{"formula": "matlockite-type BaFBr", "sg": "P4/nmm", "xc": "hybrid DFT (HSE06)", "theoretical minimum direct energy gap [eV]": 6.041, "experiment": "optical gap 7.6 eV (excitation spectrum threshold)"}
{"formula": "Hg2Zn3S4Se", "sg": "R3m", "xc": "PET-OMAD-S (machine-learned potential)", "formation energy from the elements [eV per atom]": -0.5}
{"formula": "La2Co3", "sg": "Cmce", "case": "-1% biaxial strain in the (001) plane", "xc": "PET-OMat-S (machine-learned potential)", "strain energy [meV/atom]": 0.716, "direction-averaged in-plane stress σip (positive for tension) [GPa]": -0.617}
{"formula": "CsNaHI", "sg": "P4mm", "xc": "DFT (r2SCAN)", "lowest ω_opt(Γ) (< 0 if imaginary) [cm-1]": 32.75}
{"formula": "CoCu3", "sg": "R-3m", "case": "-4.5% biaxial strain in the (11-20) plane", "xc": "MEAM (force field)", "strain energy [meV/atom]": 40.82, "direction-averaged in-plane stress σip (positive for tension) [GPa]": -12.60}
{"formula": "CdO", "sg": "P3_121", "case": "with the lattice vectors of HgO", "xc": "PBE+D3(BJ)", "theoretical band gap Eg [eV]": 0.0, "experiment": "unstrained CdO (rock-salt, Fm-3m): band gap 0.8 eV (298 K, indirect)"}
{"formula": "MoReS4", "sg": "R3m", "case": "pressurized to 6 GPa", "xc": "revTPSS", "mean density of states in a window of roughly ±0.2 eV centred on EF [states/eV per atom]": 0.635}
{"formula": "TaCo2Al", "sg": "P4/mmm", "xc": "EAM (force field)", "remark": "doubtful: it relaxed to a cell whose proportions differ from the given one's by over 8%", "elastic constant C11 [GPa]": 200.4, "elastic constant C12 [GPa]": 23.79, "elastic constant C13 [GPa]": 115.5, "elastic constant C33 [GPa]": 231.3, "elastic constant C44 [GPa]": 57.50}
{"formula": "FePtPdNi", "sg": "Pmmm", "case": "biaxially strained by -1.2% in the (010) plane", "xc": "DFT-PBE", "mean density of states in a window of roughly ±0.2 eV centred on EF [states/eV per atom]": 0.849, "average electron speed at the Fermi level [10⁵ m/s]": 3.228, "DOS spin polarization near EF [%]": -55.32, "maximum site-projected spin moment [Bohr magnetons]": 3.144, "strain energy [meV/atom]": 3.357, "direction-averaged in-plane stress σip (positive for tension) [GPa]": -3.243}
{"formula": "SrAl2ZrO6", "sg": "I-42m", "case": "pressurized to 10 GPa", "xc": "GW (G₀W₀@PBE)", "theoretical minimum direct energy gap [eV]": 4.510}
{"formula": "GeSi7", "sg": "P-43m", "case": "+2% uniaxial strain along [111]", "xc": "GFN1-xTB (tight binding)", "lowest ω_opt(Γ) (< 0 if imaginary) [cm-1]": 101.6}
{"formula": "KAg2PS4", "sg": "I-42m", "case": "+2% biaxial strain in the (100) plane", "xc": "PET-MAD-S 1.6 (machine-learned potential)", "strain energy [meV/atom]": 2.541, "direction-averaged in-plane stress σip (positive for tension) [GPa]": 0.853}
{"formula": "rock-salt LiCl", "sg": "Fm-3m", "case": "+4.5% biaxial strain in the (110) plane", "xc": "PBE+D4", "theoretical minimum direct energy gap [eV]": 5.783, "experiment": "unstrained LiCl (Fm-3m): band gap 9.5 eV (approximate, exciton absorption not clearly separated, optical absorption)"}
{"formula": "Ti2CoCu", "sg": "P4/mmm", "xc": "PET-OMat-S (machine-learned potential)", "lowest ω_opt(Γ) (< 0 if imaginary) [cm-1]": 104.2}
{"formula": "Ta2Nb2TiC5", "sg": "Cm", "xc": "DFT (LDA)", "mean density of states in a window of roughly ±0.2 eV centred on EF [states/eV per atom]": 0.312}
{"formula": "Ga4PN3", "sg": "P-43m", "case": "at 5 GPa", "xc": "r²SCANh", "theoretical band gap Eg [eV]": 0.7}